First-principles data

Q: What does MACE-MPA-0 (machine-learned potential) give for Nb2TiVO8 (Pmmm)?
A: The G_Hill is 70.51 GPa and the isotropic Young's modulus in the Voigt–Reuss–Hill (VRH) scheme is 189.0 GPa.

Experimentally, unstrained CaB6 (Pm-3m) has a Young's modulus of 451 GPa (298 K).
Q: What does PBE give for CaB6 (Pm-3m) (on the lattice of YB6)?
A: The G_Hill is 88.79 GPa, the isotropic Young's modulus in the Voigt–Reuss–Hill (VRH) scheme is 226.8 GPa, the elastic constant C11 is 471.4 GPa, the elastic constant C12 is 18.88 GPa and the elastic constant C44 is 41.78 GPa.

Q: What does SevenNet-l3i5+D3(BJ) (machine-learned potential) give for Sr2ScNbO6 (P4/mmm, no. 123)?
A: The G_Hill is 82.76 GPa, the isotropic Young's modulus in the Voigt–Reuss–Hill (VRH) scheme is 210.1 GPa, the elastic constant C11 is 316.8 GPa, the elastic constant C12 is 77.96 GPa, the elastic constant C13 is 72.78 GPa and the elastic constant C33 is 286.0 GPa.

Q: What does r2SCAN give for B1 LaN?
A: The G_Hill is 71.73 GPa, the isotropic Young's modulus in the Voigt–Reuss–Hill (VRH) scheme is 183.4 GPa, the elastic constant C11 is 227.4 GPa, the elastic constant C12 is 93.46 GPa, the elastic constant C44 is 75.10 GPa and the Poisson's ratio (Voigt–Reuss–Hill average) is 0.279.

Q: What does PET-OMat-S (machine-learned potential) give for ReWMoO9 (P2/m, no. 10)?
A: The G_Hill is 105.7 GPa and the isotropic Young's modulus in the Voigt–Reuss–Hill (VRH) scheme is 261.4 GPa.

Task: estimate the MACE-MPA-0 (machine-learned potential) result for Pb2HfNbO6 (P4mm, no. 99).
Answer: G_Hill 38.96 GPa, isotropic Young's modulus in the Voigt–Reuss–Hill (VRH) scheme 104.6 GPa, elastic constant C11 182.6 GPa, elastic constant C12 103.0 GPa, elastic constant C13 75.21 GPa and elastic constant C33 139.4 GPa

Q: What does PET-OMAD-S (machine-learned potential) give for Hf3ZrCP3 (Amm2, no. 38)?
A: The G_Hill is 87.68 GPa and the isotropic Young's modulus in the Voigt–Reuss–Hill (VRH) scheme is 221.9 GPa.

Task: estimate the SevenNet-l3i5 (machine-learned potential) result for FeCoGa2 (P21).
Answer: G_Hill 27.07 GPa, isotropic Young's modulus in the Voigt–Reuss–Hill (VRH) scheme 75.36 GPa, Poisson's ratio (Voigt–Reuss–Hill average) 0.392, polycrystalline longitudinal sound velocity 4.333 km/s, shear sound speed (polycrystalline) 1.826 km/s and Debye temperature from elastic wave velocities 261.4 K

Task: estimate the optB88-vdW result for Pb3S2Se (P-3m1).
Answer: G_Hill 30.59 GPa, isotropic Young's modulus in the Voigt–Reuss–Hill (VRH) scheme 77.52 GPa, elastic constant C11 94.31 GPa, elastic constant C12 29.17 GPa and elastic constant C13 43.04 GPa

Q: What does PBEsol give for CsRbHfI6 (F-43m, no. 216)?
A: The G_Hill is 5.90 GPa, the isotropic Young's modulus in the Voigt–Reuss–Hill (VRH) scheme is 15.07 GPa, the elastic constant C11 is 16.47 GPa, the elastic constant C12 is 8.63 GPa and the elastic constant C44 is 7.76 GPa.

Task: estimate the MACE-MPA-0+D3(BJ) (machine-learned potential) result for Ti2GeO6 (C2, no. 5).
Answer: G_Hill 16.33 GPa, isotropic Young's modulus in the Voigt–Reuss–Hill (VRH) scheme 35.26 GPa, Poisson's ratio (Voigt–Reuss–Hill average) 0.080, polycrystalline longitudinal sound velocity 3.487 km/s, shear sound speed (polycrystalline) 2.356 km/s and Debye temperature from elastic wave velocities 300.2 K

Q: What does MACE-MPA-0 (machine-learned potential) give for ordered Cd0.5Zn0.5S0.5Se0.5 (Pmm2, no. 25)?
A: The G_Hill is 19.63 GPa, the isotropic Young's modulus in the Voigt–Reuss–Hill (VRH) scheme is 52.31 GPa, the Poisson's ratio (Voigt–Reuss–Hill average) is 0.333, the polycrystalline longitudinal sound velocity is 4.027 km/s, the shear sound speed (polycrystalline) is 2.017 km/s and the Debye temperature from elastic wave velocities is 230.8 K.

Task: estimate the SevenNet-l3i5 (machine-learned potential) result for PdNiGaAg (Cm, no. 8).
Answer: G_Hill 21.15 GPa, isotropic Young's modulus in the Voigt–Reuss–Hill (VRH) scheme 60.20 GPa, Poisson's ratio (Voigt–Reuss–Hill average) 0.423, polycrystalline longitudinal sound velocity 4.076 km/s, shear sound speed (polycrystalline) 1.488 km/s and Debye temperature from elastic wave velocities 204.5 K

Task: estimate the PET-OMat-S (machine-learned potential) result for ordered ZnSe0.5Te0.5 (P3m1, no. 156).
Answer: G_Hill 22.60 GPa, isotropic Young's modulus in the Voigt–Reuss–Hill (VRH) scheme 58.37 GPa, elastic constant C11 79.09 GPa, elastic constant C12 35.69 GPa, elastic constant C13 23.75 GPa and elastic constant C33 94.64 GPa

Task: estimate the SevenNet-l3i5 (machine-learned potential) result for Sn3SSeTe (P3m1, no. 156) (fixed Pb3SSeTe cell).
Answer: G_Hill 5.57 GPa, isotropic Young's modulus in the Voigt–Reuss–Hill (VRH) scheme 15.39 GPa, elastic constant C11 52.13 GPa, elastic constant C12 17.61 GPa, elastic constant C13 14.42 GPa and elastic constant C33 20.72 GPa

Q: What does PET-OMAD-S (machine-learned potential) give for Li2TaAsO6 (P4/m, no. 83)?
A: The G_Hill is 112.7 GPa, the isotropic Young's modulus in the Voigt–Reuss–Hill (VRH) scheme is 276.6 GPa, the elastic constant C11 is 279.5 GPa, the elastic constant C12 is 134.8 GPa, the elastic constant C13 is 61.59 GPa and the elastic constant C33 is 460.5 GPa.

When TaRu (P4/mmm) is measured, the Young's modulus is 250 GPa (L1_0).
Task: estimate the PET-OMat-S (machine-learned potential) result for beta′-TaRu.
Answer: G_Hill 65.88 GPa, isotropic Young's modulus in the Voigt–Reuss–Hill (VRH) scheme 181.4 GPa, elastic constant C11 360.7 GPa, elastic constant C12 195.3 GPa, elastic constant C13 192.0 GPa and elastic constant C33 336.2 GPa

Task: estimate the PET-OMAD-S (machine-learned potential) result for ordered Ga0.6Al0.4P0.4Sb0.6 (R3m, no. 160).
Answer: G_Hill 30.02 GPa, isotropic Young's modulus in the Voigt–Reuss–Hill (VRH) scheme 77.17 GPa, elastic constant C11 104.4 GPa, elastic constant C12 40.52 GPa, elastic constant C13 33.31 GPa and elastic constant C33 116.9 GPa

Task: estimate the MACE-MPA-0 (machine-learned potential) result for TiSiC2 (P63mc, no. 186).
Answer: G_Hill 73.09 GPa, isotropic Young's modulus in the Voigt–Reuss–Hill (VRH) scheme 191.3 GPa, elastic constant C11 300.6 GPa, elastic constant C12 136.0 GPa, elastic constant C13 89.30 GPa and elastic constant C33 277.0 GPa

Task: estimate the PET-OMat-S (machine-learned potential) result for VTaO4 (Pnc2, no. 30).
Answer: G_Hill 80.89 GPa, isotropic Young's modulus in the Voigt–Reuss–Hill (VRH) scheme 212.8 GPa, Poisson's ratio (Voigt–Reuss–Hill average) 0.316, polycrystalline longitudinal sound velocity 6.464 km/s, shear sound speed (polycrystalline) 3.355 km/s and Debye temperature from elastic wave velocities 496.8 K

Q: What does SevenNet-0 (machine-learned potential) give for RuPdNi2Ge4 (Pm)?
A: The G_Hill is 24.67 GPa, the isotropic Young's modulus in the Voigt–Reuss–Hill (VRH) scheme is 69.76 GPa, the Poisson's ratio (Voigt–Reuss–Hill average) is 0.414, the polycrystalline longitudinal sound velocity is 4.418 km/s, the shear sound speed (polycrystalline) is 1.695 km/s and the Debye temperature from elastic wave velocities is 232.7 K.

Q: What does PBEsol give for zinc-blende AlP?
A: The G_Hill is 45.77 GPa, the isotropic Young's modulus in the Voigt–Reuss–Hill (VRH) scheme is 116.8 GPa, the elastic constant C11 is 128.0 GPa, the elastic constant C12 is 66.38 GPa and the elastic constant C44 is 59.68 GPa.

Task: estimate the CHGNet 0.3.0 (machine-learned potential) result for PbFe2ZrO6 (R3, no. 146).
Answer: G_Hill 33.59 GPa, isotropic Young's modulus in the Voigt–Reuss–Hill (VRH) scheme 91.36 GPa, elastic constant C11 184.7 GPa, elastic constant C12 111.2 GPa, elastic constant C13 72.69 GPa and elastic constant C33 129.1 GPa

Task: estimate the MACE-MPA-0 (machine-learned potential) result for Fe3NiN (Pm-3m, no. 221) (fixed Fe3PdN cell).
Answer: G_Hill 74.72 GPa, isotropic Young's modulus in the Voigt–Reuss–Hill (VRH) scheme 193.0 GPa, elastic constant C11 261.7 GPa, elastic constant C12 100.6 GPa, elastic constant C44 71.05 GPa and Poisson's ratio (Voigt–Reuss–Hill average) 0.291

Q: What does SevenNet-0 (machine-learned potential) give for FePtPdNi (Pmmm, no. 47)?
A: The G_Hill is 57.02 GPa and the isotropic Young's modulus in the Voigt–Reuss–Hill (VRH) scheme is 151.4 GPa.

Task: estimate the PET-OMat-S (machine-learned potential) result for TiWO5 (Pmn21, no. 31).
Answer: G_Hill 59.36 GPa, isotropic Young's modulus in the Voigt–Reuss–Hill (VRH) scheme 158.3 GPa, Poisson's ratio (Voigt–Reuss–Hill average) 0.333, polycrystalline longitudinal sound velocity 6.602 km/s, shear sound speed (polycrystalline) 3.301 km/s and Debye temperature from elastic wave velocities 462.2 K

Q: What does PBE give for Zn4InAlO7 (P63/mmc, no. 194)?
A: The G_Hill is 51.46 GPa, the isotropic Young's modulus in the Voigt–Reuss–Hill (VRH) scheme is 138.0 GPa, the elastic constant C11 is 212.7 GPa, the elastic constant C12 is 113.2 GPa and the elastic constant C13 is 100.8 GPa.

Task: estimate the MACE-MPA-0 (machine-learned potential) result for YScGa2O6 (R3).
Answer: G_Hill 66.45 GPa, isotropic Young's modulus in the Voigt–Reuss–Hill (VRH) scheme 175.3 GPa, elastic constant C11 277.7 GPa, elastic constant C12 130.5 GPa, elastic constant C13 104.5 GPa and elastic constant C33 231.8 GPa

As measured, Bi2Te3 (R-3m) has a shear modulus of 18 GPa (polycrystal, 300 K, resonant ultrasound), a Young's modulus of 47 GPa (polycrystal, 300 K, resonant ultrasound), a C11 of 68.47 GPa (single crystal, 300 K), a C12 of 21.8 GPa (280 K, ultrasound) and a C13 of 27.04 GPa (single crystal, 300 K, sound velocity).
Q: What does LDA give for Bi2Te3 (R-3m, no. 166)?
A: The G_Hill is 27.90 GPa, the isotropic Young's modulus in the Voigt–Reuss–Hill (VRH) scheme is 70.55 GPa, the elastic constant C11 is 87.81 GPa, the elastic constant C12 is 23.48 GPa and the elastic constant C13 is 38.87 GPa.

Q: What does PET-OMat-S (machine-learned potential) give for Y2Sc2InN5 (R3m, no. 160)?
A: The G_Hill is 105.7 GPa, the isotropic Young's modulus in the Voigt–Reuss–Hill (VRH) scheme is 261.7 GPa, the elastic constant C11 is 325.4 GPa, the elastic constant C12 is 97.65 GPa, the elastic constant C13 is 80.82 GPa and the elastic constant C33 is 330.3 GPa.

Q: What does PET-OMat-S+D3(BJ) (machine-learned potential) give for Li2CdSnS4 (I-42m, no. 121)?
A: The G_Hill is 16.33 GPa, the isotropic Young's modulus in the Voigt–Reuss–Hill (VRH) scheme is 43.46 GPa, the elastic constant C11 is 60.22 GPa, the elastic constant C12 is 42.66 GPa, the elastic constant C13 is 34.12 GPa and the elastic constant C33 is 48.64 GPa.

In the lab, CuGaTe2 (I-42d) shows a longitudinal speed of sound of 3.817 km/s and a transverse speed of sound of 2.12 km/s (by ultrasonic pulses). In the lab, CuGaTe2 (chalcopyrite, I-42d) shows a Young's modulus of 60.4 GPa (ultrasound).
Q: What does PET-MAD-S 1.6 (machine-learned potential) give for CuGaTe2 (P4/mmm, no. 123)?
A: The G_Hill is 28.07 GPa, the isotropic Young's modulus in the Voigt–Reuss–Hill (VRH) scheme is 73.00 GPa, the energy difference ΔE with respect to the I-42d phase is 283.7 meV/atom, the Poisson's ratio (Voigt–Reuss–Hill average) is 0.300, the polycrystalline longitudinal sound velocity is 3.726 km/s and the shear sound speed (polycrystalline) is 1.991 km/s.